With PBE, we obtain for YScInN3 in #38 a density of 5.247 g/cm³, a mean distance to the nearest neighbour of 2.186 Å, a lattice constant a of 4.805 Å, a lattice constant b of 11.53 Å, a lattice constant c of 6.644 Å and a mean distance from Sc to its 5 nearest neighbours of 2.257 Å.

With PBEsol, we obtain for the (110) surface of Tl2WCl6 in Fm-3m (10.7 Å film) a work function of 4.55 eV.

With PET-OMAD-S (machine-learned potential), we obtain for InAlNSb in P3m1 a shear modulus (Hill average) of 15.71 GPa, a Young's modulus (Hill average) of 43.73 GPa, an elastic constant C11 of 86.64 GPa, an elastic constant C12 of 65.64 GPa, an elastic constant C13 of 41.70 GPa and an elastic constant C33 of 139.6 GPa.

With LDA, we obtain for Sn2Si5C in #111 (remark: doubtful: it includes the strain energy of another functional's geometry) an energy of mixing from Sn3Si5 and Si5C3 in the P-43m structure of 224.5 meV/atom.

With r2SCAN+rVV10, we obtain for the (11-20) face of TaSnS2 in #194 (d_slab = 8.2 Å) (remark: doubtful: it includes the strain energy of another functional's geometry) a surface energy of 1.34 J/m².

With vdW-DF-cx, we obtain for the (100) face of PtPdSi in #119 (d_slab = 6.0 Å) a calculated band gap of 0.00 eV.

With PBE, we obtain for the neutral O vacancy (next to 1 Hf and 2 V) in Hf2TiVO8 in #10 (calculated in a cell of 24 atoms) a mean outward shift of the defect site's first shell of neighbours of 0.255 Å and a largest shift of a host atom of 0.318 Å.

With PBE, we obtain for a (001) film of NiSi (about 11 Å thick) a density of states within about 0.2 eV of the Fermi level of 0.371 states/eV per atom.

With PBE, we obtain for the neutral O vacancy (site 1 of 2) in Rb3TaO8 in #121 (24-atom host supercell, chemical potentials taken from the elemental phases) (remark: doubtful: it includes the strain energy of another functional's geometry) a formation energy of -0.13 eV.

With LDA, we obtain for Na4Au2CSe in Amm2 (remark: doubtful) a density of states within about 0.4 eV of the Fermi level of 0.067 states/eV per atom.

Calculations on a neutral P antisite on the As site in In2Ga2P3As in #160 (32-atom host supercell, chemical potentials taken from the elemental phases) with r2SCAN yield a formation energy of -0.15 eV.

With PBEsol, we obtain for a sheet of CrNbSe2S2 a work function of 5.31 eV.

With PBEsol, we obtain for Cu3In2AlO6 in #12 (remark: doubtful) a hole mass (harmonic mean over directions) of 2.924 m_e.

With PET-OMat-S (machine-learned potential), we obtain for the (111) surface of L12 Fe3Pd in Pm-3m (8.6 Å film) a surface energy of 1.85 J/m².

Calculations on a neutral Si-on-N antisite in willemite-II Si3N4 in I-43d (28-atom cell) with PBE yield a net spin moment of the cell of 1 μB and a largest spin moment on one atom of 0.719 μB.

With PBEsol, we obtain for RuPb2 in #136 (remark: doubtful) a density of states within about 0.2 eV of the Fermi level of 0.355 states/eV per atom.

With RPBE+D3+SOC, we obtain for CsLaSi4 in #20 a density of states within about 0.4 eV of the Fermi level of 0.301 states/eV per atom.

Calculations on Ta-site Hf in TiTaCo6 in #123 (site fraction 1/4) with LDA yield a substitution energy of 0.12 eV.

Calculations on SrZrTe6 in Amm2 with PBE (remark: doubtful: it includes the strain energy of another functional's geometry) yield a formation energy of -0.68 eV per atom.

Calculations on Ga-site Si in InGaSeTe in #187 (at a (0001) biaxial strain of -0.5% (ordered structure's axes), site fraction 1/8) with PBE+D3(BJ) yield a substitution energy of 1.52 eV.

Calculations on Si5C3 in #215 with LDA yield a bulk modulus of 172 GPa.

Calculations on InAlO3 in #8 with SevenNet-0+D3(BJ) (machine-learned potential) yield a bulk modulus of 103 GPa.

With r2SCAN, we obtain for the (010) face of Au2O3 in #43 (d_slab = 9.6 Å) an electron affinity of 6.30 eV.

With PBEsol, we obtain for Al-site Cd in ScGa2AlN4 in #111 (site fraction 1/4) a lattice constant a of 4.587 Å, a lattice constant c of 4.611 Å, a mean distance from the doped site to its 4 nearest neighbours of 2.204 Å and a change in volume per atom of 2.490 %.

With rigid-ion Morse (force field), we obtain for cubic CaSnO3 a bulk modulus of 159 GPa. Measurements on CaSnO3 (Pnma) find a bulk modulus of 167.2 GPa (powder, ultrasonic interferometry).

Calculations on the neutral Al vacancy (next to 8 Al and 4 Ti) in Ti2TaAl5 in #123 (calculated in a cell of 32 atoms) with PBEsol yield a density of states within about 0.4 eV of the Fermi level of 0.594 states/eV per atom.

Calculations on the (010) face of Ag2Ni3Sn2 in #8 (d_slab = 4.0 Å) with r2SCAN yield a work function of 4.42 eV.

With PBE, we obtain for the (110) surface of chalcopyrite AgInS2 in I-42d (8.4 Å film) a calculated band gap of 1.20 eV. Measurements on bulk AgInS2 (chalcopyrite, I-42d) find a band gap of 1.9 eV (direct, at unspecified low temperature, electroreflectance).

Calculations on In3GaP3As in Pm with revPBE+D3(BJ) (remark: doubtful: it includes the strain energy of another functional's geometry) yield an energy of mixing from In4P3As and Ga4P3As in the Amm2 structure of 19.06 meV/atom.

With TPSS, we obtain for Mn substituting for Ti in C15 TiCo2 in Fd-3m (1 in 8) (remark: doubtful: the average over energy may be far from the value at the Fermi level itself, and can even change the other way) a density of states within about 0.4 eV of the Fermi level of 1.327 states/eV per atom.

Calculations on the (100) face of TaW in #65 (d_slab = 6.4 Å) with PET-OMat-S (machine-learned potential) yield a surface energy of 3.31 J/m².

Calculations on the (11-20) face of GaAl3P3As in #160 (d_slab = 5.8 Å) with PBEsol yield an electron affinity of 5.18 eV.